Simulation summary

MACE-MPA-0 (machine-learned potential) run on TiTa2W8 (space group C2/m) (remark: without LO-TO splitting) finished: highest phonon wavenumber at q = 0 (without LO–TO splitting) = 277 cm-1
HSE06 run on In3AgP2Te2 (space group #115), Ge_P, 1 of 8 replaced finished: computed largest gap near EF = 0.627 eV, computed occupied-unoccupied gap = 0.000 eV
PBEsol run on Ba5LaO6 (space group C2/m), neutral Ba vacancy (site 3 of 3), 36-atom cell, from the pure elements finished: formation energy = 1.43 eV
r2SCAN run on copper(II) molybdate-III (space group #2), Al_Cu, 1 of 4 replaced (remark: not the ground state; doubtful) finished: substitution energy = -5.92 eV
r2SCAN+rVV10 run on distrontium stannate (space group #138), P_O (site 2 of 3), 1 of 16 replaced finished: net spin magnetic moment per cell = 1 μ_B, largest on-site spin moment = 0.500 μ_B
MS-B86bl run on LiCs2PO4 (space group #36), V_Cs^0 (7-fold site), 32 atoms per supercell finished: net spin magnetic moment per cell = 0.999 μ_B, largest on-site spin moment = 0.106 μ_B
optB88-vdW run on titanium(II) sulfide (space group #194), Br_S, 1 of 18 replaced (remark: doubtful: it includes the strain energy of another functional's geometry) finished: substitution energy = 2.09 eV
r2SCAN+rVV10 run on β-indium(II) selenide (space group #194), C_In, 1 of 16 replaced finished: substitution energy = 5.49 eV
PBEsol run on In3Sc4N7 (space group #44), C_N (site 3 of 7), 1 of 14 replaced finished: substitution energy = 3.69 eV
r2SCAN run on InAgY4(110) surface (space group #123), thickness t = 5.0 Å finished: ⟨dNN⟩ = 3.091 angstrom, slab thickness d between the centres of the outermost atoms = 2.799 angstrom, minimum atomic pair distance r_min = 2.939 angstrom
HSE06 run on ErCuSi (space group P63/mmc) (remark: doubtful: the cells may be in different spin or electronic states, so their differences needn't come from the stated change) finished: near-Fermi-level density of states (DOS, window half-width ≈ 0.4 eV) = 0.255 states/eV per atom, electron spin polarization in an energy window around EF = 21.86 %, largest on-site spin moment = 3.030 μ_B; vs experiment: ordered moment = 9.1 μB (for Er, neutron powder diffraction)
BLYP run on SnAlS2(11-20) surface (space group #166), thickness t = 3.5 Å (remark: doubtful: it includes the strain energy of another functional's geometry) finished: γ_surf = -0.06 J m⁻²
PBEsol run on PdRuWSi3 (space group #25) finished: average volume per atom = 15.9 Å^3/atom
OFR2 run on LaGa (space group C2/c) finished: near-Fermi-level density of states (DOS, window half-width ≈ 0.4 eV) = 1.014 states/eV per atom
r2SCAN+rVV10 run on Cr2GaKO8 (space group #12), V_O^0 (site 1 of 3), 36 atoms per supercell finished: computed largest gap near EF = 1.065 eV, computed occupied-unoccupied gap = 0.491 eV
SOGGA run on Co2BaSi2 (space group #139), Ga_Si, 1 of 10 replaced finished: substitution energy = 0.81 eV
MACE-MPA-0 (machine-learned potential) run on Ta2Ir5RuSi4 (space group I4/mmm) finished: formation energy per atom = -0.60 eV/atom
PET-OMat-S (machine-learned potential) run on rubidium permanganate(001) surface (space group #62), thickness t = 3.8 Å finished: γ_surf = 0.09 J m⁻²
SevenNet-l3i5 (machine-learned potential) run on Zn2CdMgO4 (space group #25), V_Zn^0, 32-site supercell, all Δμ = 0 relative to the elemental phases finished: formation energy = 5.15 eV
HSE06 run on MgHgSn2P4 (space group I-4), Ge substituting for P, 1 in 16 finished: substitution energy = 1.54 eV
MS-PBEl run on ordered In0.5Ga0.5Sb(110) surface (space group #122), thickness t = 11.2 Å finished: ionization potential (IP) = 4.48 eV
r2SCAN run on MoMgF6 (space group #148), Mg_Mo^0, 32-site supercell, all Δμ = 0 relative to the elemental phases (remark: doubtful: it relaxed to a cell whose proportions differ from the given one's by over 8%) finished: formation energy = -0.05 eV
HSE06 run on chalcopyrite ZnSiSb2, P_Sb, 1 of 32 replaced finished: computed largest gap near EF = 1.123 eV, computed occupied-unoccupied gap = 1.123 eV
r2SCAN run on zinc orthosilicate-II, Mn_Si, 1 of 4 replaced finished: lattice parameter a = 7.054 angstrom, cell parameter along the c axis = 6.486 angstrom, mean dopant–neighbour distance over the 4 closest atoms = 1.784 angstrom, atomic volume change ΔΩ/Ω0 = 1.435 %
HSE06 run on Rh3Ta2(010) surface (space group #43), thickness t = 13.1 Å finished: computed bandgap energy = 0.00 eV
HISS run on Ti3CAsN (space group #164), V_Ti^0 (next to 3 C), 48 atoms per supercell finished: near-Fermi-level density of states (DOS, window half-width ≈ 0.4 eV) = 0.251 states/eV per atom
HSE06 run on RhTiAs (space group #216) finished: computed bandgap energy = 1.65 eV
LDA run on BiAgMg (space group #129) (remark: doubtful: it includes the strain energy of another functional's geometry) finished: formation energy per atom = -0.14 eV/atom
vdW-DF2 run on Sr2Au (space group Pnnm), neutral Sr interstitial, 24-atom cell, Au-rich (remark: doubtful: it includes the strain energy of another functional's geometry) finished: formation energy = 1.60 eV
PBEsol run on NbW6Mo5 (space group Immm) finished: near-Fermi-level density of states (DOS, window half-width ≈ 0.4 eV) = 0.497 states/eV per atom, Hill shear modulus = 138.7 GPa, E_Hill = 359.6 GPa, νH = 0.296, longitudinal sound velocity vl (polycrystalline) = 5.686 km s⁻¹, polycrystalline transverse sound velocity = 3.061 km s⁻¹
LDA run on Al2Mn4TiTa (space group #123) finished: near-Fermi-level density of states (DOS, window half-width ≈ 0.4 eV) = 0.830 states/eV per atom, electron spin polarization in an energy window around EF = -62.31 %, largest on-site spin moment = 1.325 μ_B, MAE (positive for easy axis) = -0.078 meV per atom, magnetocrystalline anisotropy energy density (positive for an easy axis) = -0.974 MJ/m³, orbital moment m_orb of the most strongly magnetic element = 0.032 μ_B
PBEsol run on CoSc2Mg(110) surface (space group #123), thickness t = 6.6 Å (remark: doubtful) finished: near-Fermi-level density of states (DOS, window half-width ≈ 0.2 eV) = 1.029 states/eV per atom